Crystal  Space group  System  Functional  Remark  Energy of formation [eV per atom]  lab value
Sn₂GeSeTe₂  P3m1  -  PET-OMat-S (machine-learned potential)  -  -0.26  -
GeBi₂Se₂Te₂  R3̄m  -  PET-OMat-S (machine-learned potential)  -  -0.05  -
NaAlSi  P4/nmm  -  MACE-MPA-0 (machine-learned potential)  -  -0.10  -
Li₂TaNbO₆  Amm2  -  PBE  doubtful: it includes the strain energy of another functional's geometry  -2.54  -
Ga₂AlP₃  I4̄m2  -  PET-OMAD-S (machine-learned potential)  -  -0.46  -
Ta3NbSe16I2  F222  -  MACE-MPA-0 (machine-learned potential)  -  -0.58  -
cubic boron monoarsenide  -  -  PET-MAD-S 1.6 (machine-learned potential)  -  -0.10  -
RbNaBeF₄  P6₃  -  PBEsol+D3(BJ)  -  -3.01  -
Al₂InGaTe₂Se₂  C2  -  MACE-MPA-0 (machine-learned potential)  -  -0.37  -
NiAs-type titanium monosulphide  -  -  PBEsol  -  -1.61  formation enthalpy -1.398 eV/atom (thermochemical tables of Kubaschewski et al.)
CoCuAl₂  P4/mmm  -  PBE  -  -0.41  -
GeBiSbTe₄  R3m  ultrathin sheet, thickness 1 layer  LDA  -  -0.08  -
GaTe (gallium monotelluride)  I4/mcm  -  PBE  -  -0.24  GaTe (C2/m): formation enthalpy -78.8 kJ/mol (298 K, calorimetry)
GeSc₂Te₄  I4̄m2  -  PBEsol  -  -0.82  -
Ga₂S₂Se  Cc  -  r2SCAN+D4  doubtful: it includes the strain energy of another functional's geometry  -0.80  -
Cs₂PtC₂  P3̄m1  -  r²SCAN  doubtful: it includes the strain energy of another functional's geometry  -0.22  -
In₂Ga₂SSe₃  Cm  ultrathin sheet, thickness 1 layer  PBE+D3(BJ)  -  -0.48  -
Ta₃MoGe₄Si₄  I4mm  -  MACE-MPA-0 (machine-learned potential)  -  -0.27  -
ordered Ba₀.₅Ca₀.₅Al₄  Cmmm  -  rSCAN  doubtful: it includes the strain energy of another functional's geometry  -0.26  -
Li₂Nb₂N₃F₃  C2  -  r²SCAN  -  -2.03  -
MoSeTe  R3m  -  PBE+D3(BJ)  -  -0.46  -
Al₂AsPO₈  I4̄  -  MACE-MPA-0 (machine-learned potential)  -  -2.50  -
cubic strontium disilicide  -  -  PET-OMat-S (machine-learned potential)  -  -0.34  SrSi2 (I41/amd): formation enthalpy -120.9 kJ/mol (298 K, Knudsen effusion mass spectrometry and weight loss)
TaNbC2  P4/mmm  -  PBEsol  -  -0.66  -
Sn₃GeS₄Se₄  P3m1  -  PET-OMat-S+D3(BJ) (machine-learned potential)  -  -0.38  -
fluorite-type lanthanum dihydride  Fm3̄m  -  revPBE+D3(BJ)  -  -0.63  formation enthalpy -207.5 kJ/mol
Al2B4P3N3  C2  -  MACE-MPA-0 (machine-learned potential)  -  -0.29  -
SnGeSi2O8  C2  -  PBE  doubtful: it includes the strain energy of another functional's geometry  -2.10  -
WMoTe₂S₂  -  ultrathin sheet  PET-OMat-S (machine-learned potential)  -  -0.52  -
TiHfZrNbO₈  Pmmm  -  PBEsol  -  -3.13  -
MgBC  P6̄m2  -  PET-OMat-S (machine-learned potential)  -  0.00  -
TiSSe  P3m1  ultrathin sheet, thickness 1 layer  PET-OMAD-S (machine-learned potential)  doubtful: it includes the strain energy of another functional's geometry  -1.24  -